{"formula": "Sc3B5N8", "sg": "C2, No. 5", "case": "with the lattice vectors of Al3B5N8", "xc": "BLYP", "remark": "doubtful", "hole effective mass (harmonic mean over directions) [m0]": 1.670}
{"formula": "TiCo3O6", "sg": "R3", "xc": "PBE", "maximum local spin moment [Bohr magnetons]": 2.387}
{"formula": "YNbO4", "sg": "P2_1/c, No. 14", "xc": "HSE06@PBE", "theoretical lowest direct bandgap [eV]": 4.122, "experiment": "YNbO4 (C2/c): band gap = 4.1 eV (powder, absorption edge and luminescence excitation)"}
{"formula": "Cs2AgBiBr6 double perovskite", "case": "ε_[111] = -0.75%, uniaxial", "xc": "PBEsol", "lattice parameter a [angstrom]": 11.18, "crystallographic density Dx [g/cm³]": 5.047, "mean nearest-neighbor separation [angstrom]": 2.997, "minimum first-shell coordination distance d_min of Bi [angstrom]": 2.840, "maximum first-shell Bi–neighbour separation r_max [angstrom]": 2.840, "⟨ε⊥⟩ [%]": 0.279, "experiment": "unstrained Cs2AgBiBr6 (cubic double perovskite, Fm-3m): a = 11.27 Å (single crystal, single-crystal X-ray diffraction)"}
{"formula": "BaSnHfZrO6", "sg": "I-4, No. 82", "xc": "HSE06", "theoretical VBM–CBM gap [eV]": 3.70}
{"formula": "GeSb2Te4", "case": "sheet", "xc": "rev-vdW-DF2", "theoretical lowest direct bandgap [eV]": 0.893}
{"formula": "wurtzite BAs", "xc": "HSE06+D3(BJ)", "theoretical VBM–CBM gap [eV]": 1.82, "experiment": "BAs (zincblende, F-43m): band gap = 1.82 eV"}
{"formula": "Ga4PN3", "sg": "P-43m, No. 215", "case": "external pressure of 15 GPa", "xc": "GFN1-xTB (tight binding)", "remark": "without LO-TO splitting", "maximum zone-center phonon frequency (no LO-TO splitting) [cm^-1]": 489}
{"formula": "Sr3LuFeO6", "sg": "R-3c, No. 167", "xc": "PBE+U", "maximum local spin moment [Bohr magnetons]": 4.230}
{"formula": "bcc Fe", "sg": "Im-3m, No. 229", "xc": "rev-vdW-DF2", "volume [Å³/atom]": 11.1, "experiment": "volume = 11.64 Å³/atom (10 K, diffraction)"}
{"formula": "K2TaNbO6", "sg": "Fm-3m, No. 225", "xc": "PBE", "formation energy [eV per atom]": -2.58}
{"formula": "Sb2TeSe", "sg": "R-3m, No. 166", "xc": "r2SCAN", "N(E) within ~0.2 eV of EF [states/eV per atom]": 0.521}